Computed values

formula	space group	system	lab value	theory	remark	result
fcc Pt	-	-	-	DFT (PBEsol)	doubtful	DOS near EF (about ±0.4 eV) 1.485 states/eV per atom
BaCu2As2	I4/mmm	(101) surface, 7.9 Å film	-	optB88-vdW	-	DOS near EF (about ±0.2 eV) 0.489 states/eV per atom
HfZr3Ni7Ge6	R-3m, No. 166	-	-	DFT (PBE)	-	mean atomic volume 14.7 Å^3/atom
Ti4Co4SbAs3	P-43m	Sc substituting for Ti (site 1 of 2), 1 in 8	-	optB86b-vdW	doubtful: it includes the strain energy of another functional's geometry	substitution energy E_sub 0.36 eV
ordered W0.5Mo0.5Se2	C2/m, No. 12	2D sheet, layer count 1	-	PBE+D3(BJ)	-	mean nearest-neighbour distance 2.532 Å; thickness between the outermost atoms 3.360 Å; lattice parameter a 3.284 Å; unit-cell edge length b 5.690 Å
WTaO4	P-421m, No. 113	neutral Ta monovacancy (VTa), 24-atom simulation cell, with respect to the elemental phases	-	revPBE	doubtful: it includes the strain energy of another functional's geometry	formation energy 2.36 eV
AuAg	R-3m, No. 166	-	-	EAM (force field)	-	mean atomic volume 16.8 Å^3/atom
NiAgCu2(100)	I-4m2, No. 119	7.4 Å slab	-	r2SCAN meta-GGA	-	DOS near EF (about ±0.2 eV) 0.551 states/eV per atom
SiSSe	P3m1, No. 156	2D sheet, layer count 1	-	optB86b-vdW	-	cleavage energy Ecl 0.35 J m⁻²
Nb4SiTe4	Pbam, No. 55	2D sheet, 2-layer	-	r2SCAN meta-GGA	-	work function 4.93 eV
ordered W0.5Mo0.5(100)	Cmmm, No. 65	9.4 Å slab	-	EAM (force field)	-	surface energy 2.77 J m⁻²
KCuH3	I4/mcm, No. 140	substitutional Y on the K site (YK), 1 in every 8 substituted	-	DFT (PBEsol)	-	substitution energy E_sub -2.53 eV
WSSe	P-3m1, No. 164	2D sheet, 4-layer	-	r²SCAN+D3(BJ)	-	effective mass of electrons 0.56 m_e
SnS2	Fd-3m	(001) surface, 5.3 Å film	SnS2 (2H polytype, hexagonal layered, P-3m1): ionisation energy 6.44 eV (single crystal, (001) face, 300 K, XPS valence band and secondary electron cut-off)	DFT-LDA	-	IP 5.99 eV
Cd3SSeTe(100)	Imm2, No. 44	8.9 Å slab	-	r2SCAN meta-GGA	-	electron affinity χ 4.17 eV
rock-salt CaTe	Fm-3m	S substituting for Te, 1 in 16	-	DFT (PBE)	-	lattice parameter a 6.355 Å; mean distance between the dopant and its 6 nearest neighbours 3.018 Å; relative variation of the volume per atom -1.803 %